DFT results

LaScB2O6 (No. 148), -1.5% uniaxial strain along [11-20]; PBE0; calculated VBM–CBM gap: 7.5 eV
Mg3FeF8 (No. 65), +5.4% shear strain between [010] and [100]; HSE06; calculated VBM–CBM gap: 4.4 eV
Al4Te2SeS (No. 156), on the lattice of Ga4Te2SeS; GW (G0W0@PBE); calculated VBM–CBM gap: 1.3 eV
HfSiO4 (No. 115); HSE06@PBE; calculated VBM–CBM gap: 4.0 eV [measured: HfSiO4 (amorphous): band gap 6.0 eV]
ordered SnS0.5Se1.5 (No. 156); HSE06; calculated VBM–CBM gap: 1.1 eV
InGa3Se4 (P3m1), +1.5% uniaxial strain along [11-20], other dimensions held; PBE0@PBE; calculated VBM–CBM gap: 1.8 eV
rock-salt LaTe (No. 225); PBE+D3; calculated VBM–CBM gap: 0.0 eV [measured: band gap 0 eV (NaCl type, a metal, no gap)]
KNaNb2O6 (No. 160), +2.4% shear strain between [0001] and [1-100]; r2SCAN; calculated VBM–CBM gap: 2.7 eV
CsCl-type LuAu, +2% biaxial strain in the (001) plane; r2SCAN; calculated VBM–CBM gap: 0.0 eV [measured: unstrained LuAu (CsCl type, Pm-3m): band gap 0 eV (a metal, no gap)]
TiSiC2 (P63mc); PBEsol; calculated VBM–CBM gap: 1.1 eV
Pb2HfSnO6 (No. 123); HSE06; calculated VBM–CBM gap: 3.6 eV
ScAu2FeO4 (No. 12), +1% biaxial strain in the (001) plane; PBEsol (remark: doubtful: the gap is so narrow that the bands may be crossed or inverted); calculated VBM–CBM gap: 0.1 eV
HfSn3O8 (No. 47), at 4.5 GPa; PBEsol; calculated VBM–CBM gap: 1.1 eV
Y2Ga3N5 (No. 139), on the lattice of Y2Sc3N5; PBEsol; calculated VBM–CBM gap: 0.3 eV
ZrPtGe (F-43m); PBEsol; calculated VBM–CBM gap: 1.2 eV
FeAs (No. 194), started as P63/mmc; MS2; calculated VBM–CBM gap: 0.0 eV [measured: FeAs (Pnma): band gap 0 eV (metallic, no gap)]
NbW2Mo (No. 6), at 4 GPa; r2SCAN; calculated VBM–CBM gap: 0.0 eV
MgCdSTe (No. 160), +1% biaxial strain in the (11-20) plane; LDA; calculated VBM–CBM gap: 0.5 eV
YScAlN3 (Imm2); PBEsol0; calculated VBM–CBM gap: 2.2 eV
Ge2Sc2Se5 (No. 164); HSE06; calculated VBM–CBM gap: 1.2 eV
InGaAs2 (P3m1), -0.75% biaxial strain in the (11-20) plane; HSE06 (remark: doubtful: the step to a band edge, which was taken from another method's bands, may not hold here); calculated VBM–CBM gap: 0.4 eV [measured: Ga0.5In0.5As (alloy, F-43m): band gap 0.72 eV (polycrystal, 300 K, direct, n = 5e16 to 2.5e18 cm-3, photoconductivity)]
CsRbYTlCl6 (F-43m), on the lattice of CsRbScTlCl6; PBE0; calculated VBM–CBM gap: 5.2 eV
LaLuSc2O6 (No. 121); HSE06; calculated VBM–CBM gap: 4.9 eV
PbZnS2 (R-3m), at 4 GPa; HSE06; calculated VBM–CBM gap: 0.6 eV